Calculated properties

* MgAl2O4 spinel (Fd-3m): revPBE ε_s 9 [observed: static permittivity 8.4 (spinel)]
* LiGdF4 (I41/a): PBE+D3 ε_s 9
* thortveitite-type Mn2P2O7: PBE0 ε_s 9 [observed: static permittivity 7.34 (ceramic, microwave frequency)]
* orthorhombic Bi2ZnB2O7 (Pba2): PBE+D3 ε_s 21 [observed: static permittivity 18.5 (orthorhombic, single crystal, 298 K, component eps22, constant stress)]
* bismuthinite (Bi2S3): PBE0 ε_s 59 [observed: static permittivity 100 (single crystal)]
* Ca3Al2Si3O12 (Ia-3d): revPBE ε_s 10 [observed: static permittivity 7.6 (grossularite garnet)]
* CaTa2O6 (Pnma): r2SCANh ε_s 38 [observed: CaTa2O6 (phase not stated): static permittivity 21.2 (ceramic, microwave frequency)]
* tetragonal CoTa2O6 (P42/mnm): revPBE ε_s 41 [observed: static permittivity 29 (microwave dielectric measurement)]
* brucite (Mg(OH)2): r2SCANh ε_s 7 [observed: static permittivity 7 (powder)]
* rhombohedral KIO3 (R3m): r2SCAN+D3 ε_s 9 [observed: KIO3 (P1): static permittivity 16.9 (at 2 MHz)]
* tetragonal BaO2: r2SCAN meta-GGA ε_s 14 [observed: static permittivity 10.7 (C11, at 2 MHz)]
* orthoferrite YbFeO3: PBE0 ε_s 28
* alpha-BiNbO4: HSE06 hybrid DFT ε_s 49 [observed: static permittivity 41.5 (ceramic, microwave, with 0.4 wt% B2O3 sintering aid, sintered 960 C)]
* strontiofluorite (SrF2): GGA-PBE ε_s 8 [observed: static permittivity 6.5 (fluorite, 298 K)]
* zincochromite (ZnCr2O4): PBEsol+U (remark: on the crystal relaxed again in that, with a U of 2.8 eV on Cr) ε_s 10
* Bi12GeO20 (I23): revPBE ε_s 60 [observed: static permittivity 40 (cubic, single crystal)]
* tetragonal Li2B4O7 (I41cd): GGA-PBEsol ε_s 6 [observed: static permittivity 8.2 (single crystal, SAW substrate)]
* tetragonal BaLa2ZnO5 (I4/mcm): BLYP ε_s 52 [observed: static permittivity 20.3 (polycrystal, microwave dielectric measurement)]
* orthorhombic Li2GeO3 (Cmc21): r2SCAN+rVV10 ε_s 6 [observed: static permittivity 9.5]
* chalcopyrite ZnSnP2 (I-42d): revPBE ε_s 15 [observed: static permittivity 10 (chalcopyrite, 300 K)]
* monoclinic GaTe (C2/m): PBE0 ε_s 9 [observed: static permittivity 9.66 (monoclinic, in the basal plane)]
* santarosaite (CuB2O4): DFT-LDA ε_s 9 [observed: static permittivity 5.3 (tetragonal, ceramic, 293 K, terahertz time domain spectroscopy)]
* trigonal Ba3NiTa2O9 (P-3m1): revPBE ε_s 37 [observed: static permittivity 23 (perovskite, ceramic, microwave, about 7 GHz)]
* ScF3 (Pm-3m): revPBE+D3 ε_s 9